Simulation summary

Formula, Symmetry, Method, Formation energy [eV/atom], observed
Ga4OSe4, R-3m, r2SCAN, -0.90, -
Ho2O2(SO4), C2/c, r2SCAN, -2.98, -
InSn4Sb7, P-3m1, r2SCAN+rVV10, -0.01, -
WGe2, P6222, r2SCAN, 0.22, -
Cu7Ge, Pmn21, r2SCAN, 0.00, -
Li2AlBS4, I-4, r2SCAN, -1.17, -
CaZn2N2, P-3m1, r2SCAN, -0.55, -
Rb2BeSnTe4, C2/c, r2SCAN+rVV10, -0.73, -
IrAl4, C2/m, r2SCAN, -0.52, -
InTe3, Im-3m, r2SCAN+rVV10, -0.14, -
Ca2Re8BeB7, P1, PBEsol, -0.25, -
Ca2(O2)F2, C2/c, r2SCAN+rVV10, -3.25, -
MgWO4, P-1, r2SCANh, -2.60, "MgWO4 (P2/c): formation enthalpy = -1517 kJ/mol (298 K, Kubaschewski's thermochemical tables)"
La2(SeO3)2(SeO4), C2/c, r2SCAN, -1.93, -
Ta2B, I4/mcm, r2SCAN, -0.59, -
In2RhTa3O6F12, P-3, r2SCAN+rVV10, -2.88, -
Y5Mg2In15Sn2N24, P3, r2SCAN, -0.49, -
Zn3Ru8Te19, Pmn21, r2SCAN, -0.39, -
Mg2SeS, P4/mmm, r2SCAN+rVV10, -1.56, -
CaIrO3-type Al2O3, -, r2SCAN0, -3.09, "Al2O3 (hexagonal, R-3c): formation enthalpy = -1675 kJ/mol (298.15 K)"
LaGaN2, P212121, r2SCAN, -0.98, -
PaCoPb, F-43m, r2SCAN, -0.17, -
Ta2AuC, P63/mmc, r2SCAN, -0.49, -
HgAsP, I212121, r2SCAN+rVV10, 0.05, -
KPrS2, R-3m, r2SCAN+rVV10, -2.13, -
LiMo2N3, P63/mmc, r2SCAN, -0.77, -
BaSn2Sb2, R-3m, r2SCAN, -0.52, -
Na2Zn4W4SiO16F6, C2/m, r2SCANh, -2.41, -
YInS2, R-3m, HSE06, -1.56, -
HfSnS4, P-3m1, HSE06+D3, -1.15, -
Cs2Tl2PtSn2Te9, Fmmm, r2SCAN+rVV10, -0.49, -
AgCuIn2S4, I-4, r2SCAN, -0.60, -